{"compound": "hexagonal MoSSe", "space_group": "P-6m2, No. 187", "system": "biaxial ε_∥ = -0.8%, (0001) plane", "method": "PBE+D3(BJ)", "remark": "without LO-TO splitting", "highest-frequency Γ mode without LO–TO splitting [1/cm]": 459, "lab value": "MoSSe (P3m1): highest zone-centre phonon 442 cm⁻¹ (film, 1 layer, 10 K, Raman)"}
{"compound": "orthorhombic FeMgF4", "space_group": "Cmmm, No. 65", "method": "PET-OMat-S (machine-learned potential)", "remark": "without LO-TO splitting", "highest-frequency Γ mode without LO–TO splitting [1/cm]": 482}
{"compound": "tetragonal AgIn2Sr", "space_group": "P4/mmm, No. 123", "system": "+3% uniaxial deformation along [100], cell otherwise fixed", "method": "PBEsol", "remark": "without LO-TO splitting", "highest-frequency Γ mode without LO–TO splitting [1/cm]": 128}
{"compound": "CsSnClI2", "space_group": "Pmmm", "method": "PET-MAD-S 1.6 (machine-learned potential)", "remark": "without LO-TO splitting", "highest-frequency Γ mode without LO–TO splitting [1/cm]": 114}
{"compound": "HfGeSiO6", "space_group": "P2", "method": "MACE-MPA-0 (machine-learned potential)", "remark": "without LO-TO splitting", "highest-frequency Γ mode without LO–TO splitting [1/cm]": 997}
{"compound": "tungsten(IV) sulfide", "system": "2D sheet, uniaxial strain of +4.5% parallel to the shortest primitive vector, no Poisson relaxation", "method": "Stillinger-Weber (force field)", "remark": "without LO-TO splitting", "highest-frequency Γ mode without LO–TO splitting [1/cm]": 486}
{"compound": "Hg3S2Se", "space_group": "P3m1", "method": "PBEsol", "remark": "without LO-TO splitting", "highest-frequency Γ mode without LO–TO splitting [1/cm]": 271}
{"compound": "trigonal Ga3P2As", "space_group": "P3m1, No. 156", "system": "+2.25% uniaxial deformation along [0001], cell otherwise fixed", "method": "GFN1-xTB (tight binding)", "remark": "without LO-TO splitting", "highest-frequency Γ mode without LO–TO splitting [1/cm]": 308}
{"compound": "trigonal calcium hafnium sulfide", "space_group": "P3m1, No. 156", "method": "PBE", "remark": "without LO-TO splitting", "highest-frequency Γ mode without LO–TO splitting [1/cm]": 349}
{"compound": "cubic iron palladium", "space_group": "Pm-3m, No. 221", "method": "PBEsol", "remark": "not the ground state; without LO-TO splitting", "highest-frequency Γ mode without LO–TO splitting [1/cm]": 188}
{"compound": "monoclinic GaZr2Si3", "space_group": "C2/m, No. 12", "method": "PET-OMat-S (machine-learned potential)", "remark": "without LO-TO splitting", "highest-frequency Γ mode without LO–TO splitting [1/cm]": 403}
{"compound": "YScInN3", "space_group": "Imm2", "method": "PBEsol", "remark": "without LO-TO splitting", "highest-frequency Γ mode without LO–TO splitting [1/cm]": 531}
{"compound": "RhCuAl4", "space_group": "P4/mmm", "method": "PET-OMat-S (machine-learned potential)", "remark": "without LO-TO splitting", "highest-frequency Γ mode without LO–TO splitting [1/cm]": 378}
{"compound": "K6CTe", "space_group": "P-6m2", "method": "MACE-MPA-0 (machine-learned potential)", "remark": "without LO-TO splitting", "highest-frequency Γ mode without LO–TO splitting [1/cm]": 138}
{"compound": "orthorhombic PtCo2RuSi8", "space_group": "Pmmm, No. 47", "method": "MACE-MPA-0 (machine-learned potential)", "remark": "without LO-TO splitting", "highest-frequency Γ mode without LO–TO splitting [1/cm]": 361}
{"compound": "rhombohedral ZnCaPI", "space_group": "R3m, No. 160", "method": "PET-MAD-S 1.6+D3(BJ) (machine-learned potential)", "remark": "doubtful: it relaxed to a cell whose proportions differ from the given one's by over 8%; without LO-TO splitting", "highest-frequency Γ mode without LO–TO splitting [1/cm]": 297}
{"compound": "2H-AgCoO2", "space_group": "P63/mmc", "system": "+2.25% biaxial strain in the (0001) plane", "method": "PBEsol", "remark": "without LO-TO splitting", "highest-frequency Γ mode without LO–TO splitting [1/cm]": 643}
{"compound": "orthorhombic zirconium orthogermanate", "space_group": "Pmc2_1, No. 26", "method": "rigid-ion Morse (force field)", "remark": "doubtful: it relaxed to a cell whose proportions differ from the given one's by over 8%; without LO-TO splitting", "highest-frequency Γ mode without LO–TO splitting [1/cm]": 912, "lab value": "ZrGeO4 (I41/a): highest zone-centre phonon 802 cm⁻¹ (powder, Raman spectroscopy)"}
{"compound": "CdHg3STe3", "space_group": "Pmm2", "method": "LDA", "remark": "without LO-TO splitting", "highest-frequency Γ mode without LO–TO splitting [1/cm]": 247}
{"compound": "Pb2TiCrO6", "space_group": "P4/mmm", "method": "PET-OMat-S (machine-learned potential)", "remark": "without LO-TO splitting", "highest-frequency Γ mode without LO–TO splitting [1/cm]": 590}
{"compound": "wurtzite zinc telluride", "space_group": "P6_3mc, No. 186", "system": "[0001] axis strained uniaxially by -3%", "method": "bond-order (force field)", "remark": "without LO-TO splitting", "highest-frequency Γ mode without LO–TO splitting [1/cm]": 245, "lab value": "unstrained ZnTe (F-43m): highest zone-centre phonon 176.8 cm⁻¹ (inelastic neutron scattering at room temperature)"}
{"compound": "Al2AsP", "space_group": "R3m", "method": "PBE+D3", "remark": "without LO-TO splitting", "highest-frequency Γ mode without LO–TO splitting [1/cm]": 422}
{"compound": "trigonal Zn2SeTe", "space_group": "P3m1, No. 156", "method": "PW91", "remark": "without LO-TO splitting", "highest-frequency Γ mode without LO–TO splitting [1/cm]": 211}
{"compound": "orthorhombic Sn4C3Ge", "space_group": "Pmm2, No. 25", "method": "LDA", "remark": "without LO-TO splitting", "highest-frequency Γ mode without LO–TO splitting [1/cm]": 800}
{"compound": "orthorhombic Sn2Cd2S2TeSe", "space_group": "Pmm2, No. 25", "method": "MACE-MPA-0 (machine-learned potential)", "remark": "without LO-TO splitting", "highest-frequency Γ mode without LO–TO splitting [1/cm]": 221}
{"compound": "sinoite (disilicon dinitride oxide)", "system": "[100] axis strained uniaxially by +2%", "method": "PET-OMat-S (machine-learned potential)", "remark": "without LO-TO splitting", "highest-frequency Γ mode without LO–TO splitting [1/cm]": 1014}
{"compound": "tetragonal barium metatitanate", "space_group": "P4mm, No. 99", "system": "biaxial ε_∥ = +2%, (001) plane", "method": "PET-OMat-S (machine-learned potential)", "remark": "without LO-TO splitting", "highest-frequency Γ mode without LO–TO splitting [1/cm]": 539, "lab value": "unstrained BaTiO3 (P4mm): highest zone-centre phonon 519 cm⁻¹ (polycrystal, Raman)"}
{"compound": "wurtzite gallium(III) antimonide", "system": "+2% equibiaxial strain in (10-10), other strain components zero", "method": "PET-OMat-S (machine-learned potential)", "remark": "without LO-TO splitting", "highest-frequency Γ mode without LO–TO splitting [1/cm]": 201, "lab value": "unstrained GaSb (zinc blende, F-43m): highest zone-centre phonon 225.6 cm⁻¹ (Raman scattering)"}
{"compound": "tetragonal Hg5S2SeTe2", "space_group": "I4mm, No. 107", "method": "MACE-MPA-0 (machine-learned potential)", "remark": "without LO-TO splitting", "highest-frequency Γ mode without LO–TO splitting [1/cm]": 167}
{"compound": "Pb2GeSe3", "space_group": "P-3m1", "method": "PBE", "remark": "without LO-TO splitting", "highest-frequency Γ mode without LO–TO splitting [1/cm]": 160}
{"compound": "trigonal Bi2Mg2Ca", "space_group": "P-3m1, No. 164", "system": "biaxial ε_∥ = +0.5%, (0001) plane", "method": "PBEsol", "remark": "without LO-TO splitting", "highest-frequency Γ mode without LO–TO splitting [1/cm]": 232}
{"compound": "monoclinic Mo2AlAgO8", "space_group": "P2/c, No. 13", "method": "PET-MAD-S 1.6 (machine-learned potential)", "remark": "without LO-TO splitting", "highest-frequency Γ mode without LO–TO splitting [1/cm]": 907}